Pd2Pb3 (P63/mmc) by HSE06 → E_form -0.33 eV atom⁻¹
Ba4RhAu (C2/m) by SOGGA → volume 42.3 Å3/atom
Nb1 Te4 W1 (Cm, no. 8) by rev-vdW-DF2 → volume 25.8 Å3/atom
Cu1 Fe1 Zr3 (Fmmm, no. 69) by r2SCAN → DOS within ~0.2 eV of E_F 0.920 states/eV per atom
Pd3 Ti2 V4 (Fmm2, no. 42), +4.5% shear, axes [010] and [001] by PBEsol → computed bandgap energy 0.00 eV
ordered Hg0.75Mg0.25S (Amm2, no. 38), +1.2% shear, axes [001] and [010] by r2SCAN → computed lowest direct band-gap energy E_dir 0.512 eV
Fe1 K1 O3 (Pm-3m, no. 221) by r²SCAN+SOC → DOS within ~0.2 eV of E_F 0.313 states/eV per atom, largest single-site spin moment (m_max) 3.019 μ_B, magnitude of the largest atomic orbital magnetic moment 0.008 μ_B
Ag3AsO4 (P-43n), at 8 GPa by SG4 → volume 13.2 Å3/atom [measured: Ag3AsO4 (P-43n) at ambient pressure: volume 14.31 Å³/atom (diffraction)]